Calculated properties

According to SevenNet-l3i5 (machine-learned potential), α-beryllia (under uniaxial strain of -1.5% in the [0001] direction) has a strain energy per atom of 2.169 meV atom⁻¹ and a uniaxial stress (tension positive) of -6.635 GPa.
According to PBEsol, hcp hafnium (P63/mmc, hexagonal) has an average volume per atom of 21.6 Å^3/atom. When it is measured, the volume is 22.38 Å³/atom (diffraction).
According to PBEsol, MoWO6 (Cmcm, orthorhombic) (Cmcm configuration, 100% heteroatomic pairs) (remark: doubtful: it includes the strain energy of another functional's geometry) has an energy relative to the Pmm2 ordering of 2.741 meV atom⁻¹.
At the WC level, WHfSi (P3m1, trigonal) shows an average volume per atom of 17.5 Å^3/atom.
According to LDA, TaYSe2Te2 (P-6m2, hexagonal) (with the lattice vectors of YVSe2Te2) has a density of states within about 0.4 eV of the Fermi energy of 0.732 states/eV per atom.
According to r²SCAN, Zn2Hg2S3Se (P3m1, trigonal) (remark: without LO-TO splitting) has a highest phonon wavenumber at q = 0 (without LO–TO splitting) of 326 cm-1.
According to AM05, Cd2SrSb2 (P-3m1, trigonal) has a density of states within about 0.2 eV of the Fermi energy of 0.025 states/eV per atom.
According to PET-MAD-S 1.6 (machine-learned potential), Be2K2AsSb (P-6m2, hexagonal) (remark: without LO-TO splitting) has a highest phonon wavenumber at q = 0 (without LO–TO splitting) of 563 cm-1.
At the rVV10 level, Mn3AgN (P-4m2) shows a net magnetic moment μ of 0.00 μB per atom.
At the PET-OMat-S (machine-learned potential) level, WHfO5 (C2/m, monoclinic) (Cm configuration, 86% heteroatomic pairs) shows an average volume per atom of 14.5 Å^3/atom.
According to PET-MAD-S 1.6 (machine-learned potential), E-phase NiTiSi (-1.5% (100) biaxial strain) has a strain energy per atom of 5.922 meV atom⁻¹ and a mean in-plane normal stress in the tension-positive convention of -4.952 GPa.
According to PBEsol, stishovite (silicon dioxide) (P42/mnm, tetragonal) (under uniaxial strain of +1.2% in the [110] direction) (remark: without LO-TO splitting) has a highest phonon wavenumber at q = 0 (without LO–TO splitting) of 914 cm-1. Experimentally, unstrained SiO2 (P42/mnm) has a highest zone-centre phonon of 966.2 cm⁻¹ (Raman).
At the PBE level, H2InTiO4 (Pm, monoclinic) (with the lattice vectors of H2InCrO4) shows a net magnetic moment μ of 0.12 μB per atom.
According to PBE0@PBE, AlGa3SbPAs2 (Pm, monoclinic) (-0.75% (001) biaxial strain) has a computed direct gap Eg,dir of 1.893 eV.
At the MACE-MPA-0 (machine-learned potential) level, TiSiO4 (Pmma) shows an average volume per atom of 20.7 Å^3/atom.
According to PBE, Cr2NbSi6 (C222, orthorhombic) (+1% (001) biaxial strain) has a longest center-to-vertex distance in the Cr coordination polyhedron of 2.708 angstrom and an εzz (z normal to the (001) plane) of -0.459 %.